compound, space group, system, measured, method, volume [Å³/atom]
W2TiS5Te, Cm, +1% biaxial strain in the (001) plane, -, PET-OMat-S+D3(BJ) (machine-learned potential), 19
Mg4SnTe5, "Imm2, No. 44", -, -, DFT (PBEsol), 35
RhCo6Al, P-6m2, -, -, DFT (PBEsol), 11
Cr4RhPt, "F-43m, No. 216", -, -, r2SCAN meta-GGA, 12
calcium-ferrite-type CaGa2O4, -, -, CaGa2O4 (P21/c): volume = 13.29 Å³/atom (diffraction), r2SCAN meta-GGA, 10
Ba5AuZn4, P4/mmm, -, -, DFT (PBEsol), 31
SiP, "P-3m1, No. 164", -, "SiP (Cmc21): volume = 20.64 Å³/atom (293 K, diffraction)", vdW-DF-cx, 20
InGaAl3P5, "R3m, No. 160", -, -, DFT (PBEsol), 21
NbWMoSe6, Cm, at 3 GPa, -, r2SCAN+D3(BJ), 20
Co3Pt, "I4/mmm, No. 139", -, -, MACE-MPA-0 (machine-learned potential), 12
Ca2NiAu3Ga4, "P-4m2, No. 115", +2.4% biaxial strain parallel to (100), -, HISS, 20
Co2NiIn, P4/mmm, -, -, DFT-LDA, 12
TaIr6Ni2, "C2/m, No. 12", -, -, MACE-MPA-0 (machine-learned potential), 14
BaCuAs, "I4_1md, No. 109", -, -, PET-OMat-S (machine-learned potential), 26
1T-NbS2, "P-3m1, No. 164", +2% uniaxial strain parallel to [11-20], -, rev-vdW-DF2, 19
1T-ZrSe2, "P-3m1, No. 164", -, -, DFT-LDA, 23